DFT results

Formula, Symmetry, System, Theory, Remark, Result, lab value
magnesium zinc oxide (MgZn3O4), No. 38, -, LDA (VWN), -, electron effective mass 0.21 m_e, -
GeSb2SeTe3, Cm, -, rev-vdW-DF2, -, shortest distance from Te to its first shell of neighbours 2.847 Å; longest distance from Te to its first shell of neighbours 3.313 Å, -
CrNaSSe, No. 160, -, DFT (PBE), -, volume 19.6 Å³/atom, -
magnesium cobalt oxide (MgCoO2), No. 47, -, MS2, -, largest spin moment on one atom 2.542 μB, -
2H-WTe2, P63/mmc, -, DFT (PBE), -, calculated smallest direct gap 0.987 eV, -
As2Ga2InP4Sb3, No. 1, -, PET-MAD-S 1.6 (machine-learned potential), -, shear modulus (Hill average) 24.64 GPa; Young's modulus (Hill average) 62.63 GPa; Poisson's ratio (Hill average) 0.271; longitudinal speed of sound in a polycrystal 3.963 km/s; transverse speed of sound in a polycrystal 2.221 km/s; elastic Debye temperature 252.6 K, -
gamma-Li3O4V, -, -1.5% uniaxial strain parallel to [001], DFT (PBEsol), -, "energy relative to the unstrained cell 0.528 meV/atom; uniaxial stress, positive in tension -0.752 GPa", -
pyrochlore O7Pb2Ta2, -, pressure: 12 GPa, MACE-MPA-0 (machine-learned potential), -, volume 13.5 Å³/atom, -
gallium aluminum nitride (Ga2AlN3), No. 186, -, TPSS, doubtful: it includes the strain energy of another functional's geometry, energy relative to the P3m1 order with 17% unlike pairs 0.462 meV/atom, -
CHf2N2V, No. 107, -, SCAN, not the ground state; doubtful: it includes the strain energy of another functional's geometry, formation energy -1.39 eV/atom, -
Re2S3Se3W, -, "2D sheet, +2% in-plane biaxial strain", DFT (PBE), doubtful, electron affinity 4.21 eV, -
Cd4Se3Te, No. 156, -3% uniaxial strain parallel to [0001], DFT (PBEsol), -, "energy relative to the unstrained cell 4.529 meV/atom; uniaxial stress, positive in tension -1.587 GPa", -
HNaO, No. 129, -, DFT (PBE), doubtful, volume 14.8 Å³/atom, HNaO (P21/m): volume 10.98 Å³/atom (diffraction)
C5Si4Sn, No. 156, +0.75% (0001) biaxial strain, GFN1-xTB (tight binding), -, electron effective mass 0.59 m_e, -
MnO3Si, No. 148, -, MS2, -, calculated smallest direct gap 3.222 eV, -
zinc blende OZn, -, "under uniaxial strain of +1.6% in the [111] direction, other dimensions fixed", HSE06@PBE, -, calculated smallest direct gap 2.299 eV, "unstrained OZn (zinc blende, F-43m): band gap 3.27 eV"